DFT results

Within PET-OMat-S (machine-learned potential), Pd2Ag7Cu3Sn4 in Pm (-1.2% uniaxial strain along [001]) is found to have an atomic volume of 17.7 Å³/atom.

Within r²SCAN, Na4TiP2O9 in Cmme (+1% uniaxial strain along [001]) is found to have an atomic volume of 12.9 Å³/atom.

Within rev-vdW-DF2, ordered FeSe0.5Te0.5 in P4mm is found to have an atomic volume of 19.4 Å³/atom.

Within PET-OMat-S (machine-learned potential), HfGe2NbO8 in C222 (+1.2% uniaxial strain along [010]) is found to have an atomic volume of 12.8 Å³/atom.

InGa5P5Sb in P3m1 was studied in MACE-MPA-0 (machine-learned potential), where its atomic volume equals 23.3 Å³/atom.

B2 AgF (+2% biaxial strain in the (001) plane) was studied in SCAN, where its atomic volume equals 13.3 Å³/atom. When unstrained AgF (Fm-3m) is measured, the volume is 14.89 Å³/atom (diffraction).

Na2MgFeF7 in Imma was studied in PBE+U, where its atomic volume equals 13.0 Å³/atom.

NbVO5 in Cm (-1.2% biaxial strain in the (001) plane) was studied in PET-MAD-S 1.6 (machine-learned potential), where its atomic volume equals 13.0 Å³/atom.

Within r²SCAN, Cu2SnAg in P-6m2 is found to have an atomic volume of 17.8 Å³/atom.

TaSiC2 in P3m1 was studied in r²SCAN, where its atomic volume equals 12.0 Å³/atom.

InAl2N3 in P3m1 (-1.5% biaxial strain in the (0001) plane) was studied in GGA-PBEsol, where its atomic volume equals 11.8 Å³/atom.

Within GGA-PBE, La2ScAlO6 in P4/mmm is found to have an atomic volume of 12.3 Å³/atom.